DFT results

compound; space group; theory; V/N [Å^3/atom]; measured
fcc Ir; Fm-3m; PET-OMat-S (machine-learned potential); 14.5; volume = 14.15 Å³/atom (diffraction)